formula; symmetry; case; functional; remark; result; experimental value
MoAl5; P6322, hexagonal; -; LDA; -; density of states within about 0.4 eV of the Fermi level 0.203 states/eV per atom; -
δ-Al3Ni2; P-3m1, trigonal; Si at the Al position (Si_Al) (6-fold site), 1 in 18; r2SCAN; -; density of states within about 0.4 eV of the Fermi level 0.249 states/eV per atom; -
InGa2P2Sb; P3m1, trigonal; neutral P vacancy (V_P) (next to 4 Ga), 24-atom cell; PBEsol; doubtful: the average over energy may be far from the value at the Fermi level itself, and can even change the other way; density of states within about 0.4 eV of the Fermi level 0.206 states/eV per atom; -
hexagonal Mn5Si3; P63/mcm, hexagonal; -; MS2; -; "density of states within about 0.4 eV of the Fermi level 0.536 states/eV per atom; spin polarisation near the Fermi level -11.32 %; largest spin moment on one atom 3.108 μB"; ordered moment = 2.3 μB (for Mn, the largest of the sites' moments)
TaWMo2P4; Pmm2, orthorhombic; As at the P position (As_P) (next to 2 Mo and 4 W), under -0.8% of biaxial strain in the (001) plane (on the ordered crystal's own axes), 25% As; PBE; -; density of states within about 0.4 eV of the Fermi level 0.381 states/eV per atom; -
NbWS2Se2; P-6m2; P substituting for S, 1 in 8; PBE+D3(BJ); -; density of states within about 0.4 eV of the Fermi level 0.471 states/eV per atom; -
PdPb2; I4/mcm; Sn substituting for Pb, 1 in 16; PBEsol; -; density of states within about 0.4 eV of the Fermi level 0.482 states/eV per atom; -
WMo2VS8; Pmm2, orthorhombic; neutral Mo vacancy (Vac_Mo) (site 2 of 2), 24-atom cell; LDA; -; "density of states within about 0.4 eV of the Fermi level 0.612 states/eV per atom; net spin moment of the cell 0.003 μB; largest spin moment on one atom 0.001 μB"; -
Pd6SiGe2; P-6, hexagonal; -; PBEsol; -; "density of states within about 0.4 eV of the Fermi level 0.227 states/eV per atom; energy of mixing from Pd2Ge and Pd2Si in the P-62m structure 5.710 meV/atom"; -
W3Re; Pm-3n, cubic; -; PBEsol; -; density of states within about 0.4 eV of the Fermi level 0.688 states/eV per atom; -
Ga2NAs; P3m1; neutral Ga-on-As antisite, 36-atom cell; PBEsol; -; density of states within about 0.4 eV of the Fermi level 0.132 states/eV per atom; -
TiTaO4; I41md, tetragonal; Mn at the Ti position (Mn_Ti), 25% Mn; r2SCAN; doubtful; "density of states within about 0.4 eV of the Fermi level 0.197 states/eV per atom; spin polarisation near the Fermi level 79.16 %"; -
Al4Hf2C5; C2/m, monoclinic; B at the C position (B_C) (next to 5 Al), 1 in 15; PBEsol; -; density of states within about 0.4 eV of the Fermi level 0.203 states/eV per atom; -
Ti2CN; R-3m; P substituting for N, 25% P; r2SCAN; -; density of states within about 0.4 eV of the Fermi level 0.327 states/eV per atom; -
Ge3C; R3m; P substituting for Ge (site 9 of 12), 2.78% P; r²SCAN+D3(BJ); -; density of states within about 0.4 eV of the Fermi level 0.137 states/eV per atom; -
TaWMo2S8; P3m1, trigonal; -; GFN1-xTB (tight binding); doubtful: it relaxed to a cell whose proportions differ from the given one's by over 8%; "density of states within about 0.4 eV of the Fermi level 0.247 states/eV per atom; shear modulus (Hill average) 26.32 GPa; Young's modulus (Hill average) 68.57 GPa; elastic constant C11 163.0 GPa; elastic constant C12 44.04 GPa; elastic constant C13 12.96 GPa"; -
Heusler CuAuZn2; -; -; PBEsol; -; density of states within about 0.4 eV of the Fermi level 0.248 states/eV per atom; -
B11 TiCu; -; neutral Ti vacancy (V_Ti), 32-atom cell; PBEsol; -; density of states within about 0.4 eV of the Fermi level 0.731 states/eV per atom; -
IrNiGe2; Pmn21, orthorhombic; (100) facet, 5.4 Å film; PBE; -; density of states within about 0.4 eV of the Fermi level 0.525 states/eV per atom; -
Ti2NbN3; I4/mmm, tetragonal; Sn at the Nb position (Sn_Nb), 1 in 5; PBEsol; -; density of states within about 0.4 eV of the Fermi level 0.432 states/eV per atom; -
rutile iridium(IV) oxide; -; W at the Ir position (W_Ir), 1 in 8; TPSS; -; density of states within about 0.4 eV of the Fermi level 0.458 states/eV per atom; -
Hf3C2N; I4/mmm, tetragonal; W at the Hf position (W_Hf) (next to 2 C and 4 N), 1 in 15; PBE; -; density of states within about 0.4 eV of the Fermi level 0.196 states/eV per atom; -
Ru2B3; P63/mmc; -; LDA; -; density of states within about 0.4 eV of the Fermi level 0.212 states/eV per atom; -
Pt3NiSi4; Pmc21, orthorhombic; -; PBE; -; density of states within about 0.4 eV of the Fermi level 0.279 states/eV per atom; -